We ran PET-OMat-S (machine-learned potential) on the (110) surface of In2V2O7 in C2/m (10.3 Å film) and found that its surface energy per unit area is 1.00 J m-2.
We ran r²SCAN+D3(BJ) on arsenic substituting for tellurium (As_Te) (site 1 of 4) in MgBeCd2Te4 in P1 (1 out of 16) and found that its substitution energy E_sub is 1.66 eV.
We ran r²SCAN+D3(BJ)-ATM on In substituting for Sr in SrCuO2 in Cmcm (1 in 8) and found that its substitution energy E_sub is 4.14 eV.
We ran optB88-vdW on Ga substituting for Mg in MgHgZn3Te5 in R3m (1 in 4) and found that its computed energy separation between the highest filled and lowest empty states is 0.000 eV.
We ran DFT-HSE06 on bromine substituting for sulfur (Br_S) (next to 1 Ag, 2 Y and 1 Zr) in YAgZrS4 in Imma (1 out of 16) (remark: doubtful: it includes the strain energy of another functional's geometry) and found that its substitution energy E_sub is 0.34 eV.
When BaMgF4 in Cmc21 is calculated with DFT-PBEsol, the computed Eg is 6.99 eV. Measurements on BaMgF4 (Cmc21) find an optical gap of 9.5 eV (absorption onset from transmission and excitation spectra).
When a neutral iodine vacancy (V_I) in Cu2ZnI4 in I-42m (cell size N_atoms = 35) is calculated with HLE17, the net spin magnetic moment per cell is 1 μB and the maximum site-projected spin moment is 0.337 μB.
We ran DFT-r2SCAN on SnSi6Ge7 in Cm and found that its unit-cell edge length a is 17.34 Å, its unit-cell edge length b is 3.977 Å and its length of lattice vector c is 9.734 Å.
We ran DFT-r2SCAN on CdZn2S2Te in P3m1 and found that its electron effective mass m* is 0.15 m0.
We ran MACE-MPA-0 (machine-learned potential) on a (110)-oriented surface of Mg3ScNi4 in P4/mmm (8.7 Å thick film) and found that its surface energy per unit area is 1.17 J m-2.
When Ag substituting for In in ZrZnInAl in Pmmm (1 in 8) is calculated with BEEF-vdW, the electronic density of states near the Fermi level (within about 0.4 eV) is 0.292 states/eV per atom.
We ran DFT-PBEsol on gold substituting for ruthenium (Au_Ru) in RuFeIrSi in F-43m (25% Au doping) and found that its unit-cell edge length a is 5.913 Å, its average bond length at the dopant site (8 nearest neighbors) is 2.604 Å and its volumetric strain based on volume per atom is 2.009 %.
We ran DFT-r2SCAN on a (11-20)-oriented surface of PdNiF2 in R-3m (8.6 Å thick film) and found that its electron work function is 4.07 eV.
When lutetium substituting for tantalum (Lu_Ta) in α-Ta2C (1 out of 18) is calculated with DFT-PBEsol, the electronic density of states near the Fermi level (within about 0.4 eV) is 0.424 states/eV per atom.
We ran DFT-PBEsol on Cd substituting for Sn (4-fold site) in Ru3Sn7 in Im-3m (1 in 28) (remark: doubtful) and found that its substitution energy E_sub is 1.07 eV.
We ran DFT-r2SCAN on the (11-20) surface of La2ZnPtO6 in R-3 (5.7 Å film) and found that its computed smallest direct gap is 0.738 eV.